crystal & space group & case & functional & remark & result & lab value \\
\hline
TiWNiAl5 & P2 & +3% uniaxial strain along [010], other dimensions held & rSCAN & - & calculated band gap 0.00 eV & - \\
monoclinic Pb4Zn2Se3Te3 & C2/m, no. 12 & at 1.5 GPa & HSE06 & - & calculated smallest valence-to-conduction band gap at the same k-point 1.137 eV & - \\
tetragonal Heusler MnRh2Sb & - & - & HSE06 & - & formation energy per atom -0.71 eV atom⁻¹ & - \\
orthorhombic Pb2Sn2S3Te & Pmm2, no. 25 & -3.6% uniaxial strain along [100] & r2SCAN0 & doubtful & calculated band gap 0.82 eV & - \\
orthorhombic W4IrPtNi2Al8 & Fmm2, no. 42 & - & LAK & - & calculated band gap 0.00 eV & - \\
hexagonal CaPdO3 & P6_3mc, no. 186 & - & PET-OMAD-S (machine-learned potential) & - & lowest ω_opt(Γ) (< 0 if imaginary) -212.0 cm⁻¹ & - \\
Ir2RhAl4 & R-3m & - & N12 & - & density of states within about 0.2 eV of the Fermi energy 0.424 states/eV per atom & - \\
triclinic C26H26Br2N2Se3 & P-1, no. 2 & - & rVV10 & - & volume 10.8 A^3/atom & - \\
monoclinic C6HCl2N3O6 & C2, no. 5 & at 1.5 GPa & r2SCAN+D3(BJ) & - & a-axis lattice constant 9.701 Å; b lattice parameter 7.805 Å; c 5.956 Å; ρ 2.123 g/cc; mean NN distance 1.303 Å & - \\
tetragonal Mg2TiPb & P4/mmm, no. 123 & - & r²SCAN & - & density of states within about 0.2 eV of the Fermi energy 0.595 states/eV per atom; mean Fermi velocity ⟨vF⟩ 3.936 10⁵ m/s; G_Hill 45.04 GPa; Hill-averaged Young's modulus 110.5 GPa; C11 122.0 GPa; C12 51.60 GPa & - \\
trigonal Mo2CrRuN4 & P-3m1, no. 164 & - & PBEsol+DMFT & - & largest screened d-shell local moment in the paramagnetic phase 0.959 μ_B; max. d-shell μ_inst 2.122 μ_B; QP mass enhancement 1.557 & - \\
tetragonal HfZrSnO6 & I4mm, no. 107 & - & MS-B86bl & doubtful: it includes the strain energy of another functional's geometry & formation energy per atom -2.62 eV atom⁻¹ & - \\
trigonal CsGeSbCl6 & P312, no. 149 & - & PBEsol & - & volume 34.8 A^3/atom & - \\
orthorhombic plutonium monosilicide & Pnma, no. 62 & - & r²SCAN & - & magnetic moment per atom 2.94 μB/atom & saturation moment per atom 0.165 μB (saturation magnetisation) \\
FeCu7 & I4/mmm & - & PET-OMat-S (machine-learned potential) & - & volume 11.9 A^3/atom & - \\
AuPbAs & P213 & - & HSE06 & - & calculated band gap 0.00 eV & - \\